InS in Fm-3m (in the InSe lattice) was studied in PET-MAD-S 1.6 (machine-learned potential), where its bulk elastic modulus equals 42 GPa.
Within GGA-PBEsol, WMo2 in I4/mmm is found to have a DOS near E_F (about ±0.2 eV) of 0.557 states/eV per atom and a mean Fermi speed of 7.223 10⁵ m/s.
Hf2ZrVO8 in Cmmm was studied in GGA-PBEsol, where its magnetization M equals 0.08 μB/atom.
SnSi3O8 in C2/m was studied in vdW-DF-C09, where its harmonic average of the effective mass of holes over crystal directions equals 1.325 m_e.
WMo3Se8 in Pmm2 was studied in GFN1-xTB (tight binding) (remark: doubtful: it relaxed to a cell whose proportions differ from the given one's by over 8%), where its calculated E_gap equals 1.10 eV.
Within GGA-PBEsol, tetrataenite (NiFe) (initial space group Cmmm) is found to have a density of 8.848 g/cc, an average nearest-neighbor distance ⟨d_NN⟩ of 2.466 Å, an a-axis lattice constant of 2.466 Å, a c lattice constant of 3.534 Å and a shortest Ni nearest-neighbor distance of 2.466 Å. Experimentally, NiFe (P4/mmm) has a = 2.533, c = 3.582 Å (diffraction). Experimentally, NiFe (tetrataenite, P4/mmm) has a density of 8.28 g/cm³.
Mg2PdAg in P4/mmm (+2.4% biaxial strain parallel to (110)) was studied in GGA-PBE, where its frequency of the lowest Γ-point optical mode (negative values denote imaginary frequencies) equals 81.51 1/cm.
Within r²SCAN, In2GaAlO6 in Cm (+2% biaxial strain in the (001) plane) is found to have a maximum distance from In to its first-shell neighbors of 2.282 Å and a strain component in the direction normal to (001) of -1.664 %.
Within EAM (force field), Au2Pb in Fd-3m (-2% biaxial strain parallel to (001)) is found to have a volume per atom of 20.9 A^3/atom. In the lab, unstrained Au2Pb (Fd-3m) shows a volume of 20.75 Å³/atom (diffraction).
Within GGA-PBE, Ca2HfSnO6 in Amm2 (remark: doubtful) is found to have a harmonic average of the effective mass of holes over crystal directions of 1.652 m_e.
Li2Mg4CoAu in R-3m (ε_[0001] = +1.2%, uniaxial) was studied in GGA-PBE, where its DOS near E_F (about ±0.2 eV) equals 0.530 states/eV per atom.
Within MACE-MPA-0 (machine-learned potential), Ta3SnS6 in P63/mcm (-0.8% biaxial strain parallel to (11-20)) is found to have a volume per atom of 21.4 A^3/atom.
Ba4Zn2AsPBi2 in Cm was studied in PBE+D3(BJ) (remark: doubtful), where its harmonic average of the effective mass of holes over crystal directions equals 0.232 m_e.
Within GGA-PBE, YLuO3 in R32 (-1% biaxial strain parallel to (11-20)) is found to have an a-axis lattice constant of 5.715 Å, a c lattice constant of 14.96 Å, a density of 7.280 g/cc, an average nearest-neighbor distance ⟨d_NN⟩ of 2.213 Å, a minimum distance from O to its nearest neighbors of 2.203 Å and a maximum distance from O to its first-shell neighbors of 2.367 Å.
B1 SrO (pressure: 8 GPa) was studied in r²SCAN, where its a-axis lattice constant equals 5.046 Å, its density equals 5.357 g/cc, its average nearest-neighbor distance ⟨d_NN⟩ equals 2.523 Å, its minimum distance from O to its nearest neighbors equals 2.523 Å, its maximum distance from O to its first-shell neighbors equals 2.523 Å and its relative change in volume ΔV/V_0 equals -6.994 %. When SrO (Fm-3m) at ambient pressure is measured, the density is 4.9 g/cm³. When SrO (cubic, Fm-3m) at ambient pressure is measured, a = 5.16 Å.
In2AsP in P-4m2 (-1.2% biaxial strain parallel to (001)) was studied in r²SCAN, where its calculated minimum vertical band gap equals 0.541 eV.